Experimentally, SnO2 (P42/mnm) has a static permittivity of 14 (cassiterite, natural mineral grains). With r2SCAN, we obtain for rutile stannic oxide in P42/mnm a static dielectric constant of 11.2. In experiments on MgF2 (P42/mnm), the electronic permittivity is 1.9 (rutile). Calculations on sellaite (magnesium fluoride) with LDA yield a high-frequency dielectric constant ε_∞ of 2.06. As measured, CuI (F-43m) has a C11 of 45.1 GPa (sphalerite) and a C12 of 30.7 GPa (sphalerite). With vdW-DF-cx, we obtain for zinc-blende cuprous iodide a G_iso of 14.6 GPa, an aggregate Young's modulus of 39.5 GPa, an isotropic Poisson ratio ν of 0.357, an elastic stiffness c11 of 56.9 GPa, an elastic stiffness c12 of 40.4 GPa and an elastic stiffness c13 of 40.4 GPa. Calculations on alpha-potassium nitrate with PBE0 yield a calculated VBM–CBM gap of 5.91 eV. Calculations on Cu3 Pt1 in Pm-3m with BLYP yield an average volume per atom of 13.8 Å3/atom. Measurements on SiP2O7 (Pa-3) find a = 7.48 Å (K6_1 type). With r2SCANh, we obtain for cubic silicon pyrophosphate in Pa-3 a unit-cell edge length a of 7.645 Å. When CaSe (Fm-3m) is measured, the bulk modulus is 51 GPa (equation of state). With optB88-vdW, we obtain for rock-salt calcium selenide a bulk modulus B_0 of 52 GPa. Calculations on O8 Te3 Zn2 in C2/c with r2SCAN yield an atomization energy per atom of 3.78 eV per atom. With r2SCAN, we obtain for t-sodium thioantimonate (remark: without LO-TO splitting) a highest-frequency Γ mode without LO–TO splitting of 392 cm^-1. Experiment gives BaSnO3 (Pm-3m) a smallest direct gap of 3.1 eV (cubic perovskite, single crystal, optical transmission). Calculations on cubic perovskite barium tin oxide (at the r2SCAN geometry) with HISS yield a calculated minimum vertical gap between the valence and conduction bands of 4.01 eV. Experiment gives Ca1 O11 Ta4 (P6322) a band gap of 4.5 eV (optical transmission). With B3LYP, we obtain for Ca1 O11 Ta4 in P6322 a calculated minimum vertical gap between the valence and conduction bands of 5.44 eV. Measurements on LiZnN (F-43m) find a band gap of 1.98 eV (photoacoustic spectroscopy). With mTASK, we obtain for half-Heusler lithium zinc nitride (at the r2SCAN geometry) a calculated VBM–CBM gap of 1.30 eV.